compound & symmetry & system & experiment & method & remark & result \\
\hline
antimony sulfobromide & Pnma, orthorhombic & +2.4% isotropic strain within the (100) plane & unstrained SbSBr (Pnma): volume 26.18 Å³/atom (diffraction) & LDA & - & volume 25.3 Å³ per atom \\
ordered Ge0.2Si0.8C & I-4, tetragonal & - & - & PET-OMat-S (machine-learned potential) & - & lowest optical phonon at the zone centre (negative if imaginary) 274.6 cm⁻¹ \\
La3TiAl2O9 & P4/mmm, tetragonal & - & - & r2SCAN & - & net magnetic moment 0.05 μB per atom \\
anti-Ruddlesden–Popper Ca4As2O & I4/mmm & - & - & PBEsol+D4+SOC & - & volume 21.8 Å³ per atom \\
ordered Li2Zr0.5Ti0.5SiO5 & P4mm, tetragonal & -2.4% isotropic strain within the (001) plane & - & rigid-ion Morse (force field) & doubtful: it relaxed to a cell whose proportions differ from the given one's by over 8% & volume 10.1 Å³ per atom \\
ordered MoS1.5Se0.5 & P21/m, monoclinic & +1.5% axial strain along [010] at fixed cross-section & - & PBE+D3(BJ) & - & hole mass (harmonic mean over directions) 0.763 m_e; energy relative to the unstrained cell 2.393 meV/atom; uniaxial stress, positive in tension 3.075 GPa \\
copper aluminum sulfide & I-42d, tetragonal & at the lattice parameters of CuAlSe2 & unstrained CuAlS2 (I-42d): electron mass 0.12 m_e (single crystal, exciton reflectivity analysis) & PBEsol & - & mean electron effective mass 0.17 electron masses \\
ordered Ba0.5Sr0.5Zr0.5Ti0.5O3 & Pmmm, orthorhombic & - & - & PBEsol & - & hole mass (harmonic mean over directions) 1.308 m_e \\
ordered Hf0.25Zr0.75N & C2/m, monoclinic & uniaxial strain ∥ [010]: +0.8% & - & LAK & - & density of states within about 0.2 eV of the Fermi level 0.305 states/eV per atom \\
ordered Na0.5Li0.5TaO3 & R3, rhombohedral & -1% isotropic strain within the (10-10) plane & - & SevenNet-l3i5 (machine-learned potential) & - & energy relative to the unstrained cell 1.716 meV/atom; mean in-plane stress, positive in tension -2.391 GPa \\
ordered Sn0.5Si0.5O2 & I41md, tetragonal & - & - & HSE06@PBE & - & calculated band gap 4.39 eV \\
anti-CdCl2-type caesium oxide & - & +1% isotropic strain within the (0001) plane & unstrained Cs2O (R-3m): volume 33.10 Å³/atom (diffraction) & WC & - & volume 36.1 Å³ per atom \\
tantala & Pmmn, orthorhombic & - & Ta2O5 (phase not stated): formation enthalpy -486 kcal/mol (298 K) & PBE & - & formation energy -2.84 eV per atom \\
MnCr2O4 & I41/amd & - & - & PBE+U & - & largest spin moment on one atom 4.570 μB \\
cubic BTO & Pm-3m, cubic & under 3 GPa & BaTiO3 (Pm-3m) at ambient pressure: band gap 3.41 eV (thermal gap from high-temperature equilibrium conductivity (above 600 C), conductivity minimum vs PO2) & GW (G₀W₀@PBE) & - & calculated band gap 3.06 eV \\
potassium niobium oxide & C2/m, monoclinic & - & - & WC & - & calculated band gap 3.39 eV \\